First-principles data

MACE-MPA-0 (machine-learned potential) run on magnesium platinum oxide (Mg₂PtO₄) in #65 finished: lowest optical phonon at the zone centre (negative if imaginary) = 127.1 cm⁻¹
hybrid DFT (HSE06) run on molybdenum tungsten silicide (MoWSi₄) in #129, +1% biaxial strain in the (001) plane finished: density of states within about 0.4 eV of the Fermi level = 0.052 states/eV per atom
DFT (PBEsol) run on Mg₃Mn₃Se₂Te₄ in #156 (remark: without LO-TO splitting) finished: highest zone-center phonon frequency = 304 cm⁻¹
r2SCAN+D4 run on In₂Al₄N₅P in #156 finished: density of states within about 0.4 eV of the Fermi level = 0.043 states/eV per atom
SevenNet-0 (machine-learned potential) run on TaCo₃ intermetallic in #194 finished: shear modulus (Hill average) = 44.79 GPa, Young's modulus (Hill average) = 125.7 GPa, elastic constant C11 = 311.5 GPa, elastic constant C12 = 215.7 GPa, elastic constant C13 = 163.4 GPa, elastic constant C33 = 259.2 GPa
DFT (PBEsol) run on 21H-carborundum in #156, +1.5% biaxial strain in the (0001) plane finished: energy relative to the unstrained cell = 8.362 meV/atom, mean in-plane stress, positive in tension = 8.396 GPa
SCAN run on Al₄GaN₄As in #119 (remark: doubtful) finished: density of states within about 0.2 eV of the Fermi level = 0.103 states/eV per atom
MACE-MPA-0 (machine-learned potential) run on Mg₃Zn₂CdS₃Se₃ in #8 finished: formation energy = -1.0 eV per atom
DFT (r2SCAN) run on Hf₂Fe₇ intermetallic in #12 finished: net magnetic moment = 1.7 μB per atom
DFT (PBEsol) run on K3Ca2F7 in I4/mmm finished: calculated band gap = 6.0 eV
rVV10 run on manganese vanadium selenide (MnVSe₃) in #11, +1.5% biaxial strain in the (001) plane finished: net magnetic moment = 0.0 μB per atom
DFT (r2SCAN) run on WPd₄ intermetallic in #166 finished: volume = 15 Å³ per atom
DFT (r2SCAN) run on plutonium antimonide in #225 finished: net magnetic moment = 2.5 μB per atom [observed: net moment 0.335 μB/atom (by magnetisation measurements)]
MEAM (force field) run on Mn14CrCo in P4/mmm, at 16 GPa finished: volume = 11 Å³ per atom
hybrid DFT (HSE06) run on potassium silver manganese bromide (K₂AgMnBr₆) in #12, spins alternating (110) planes finished: calculated band gap = 0.6 eV
hybrid DFT (HSE06) run on Sc₂Bi₂TeSe in #99, +1% biaxial strain in the (100) plane finished: volume = 26 Å³ per atom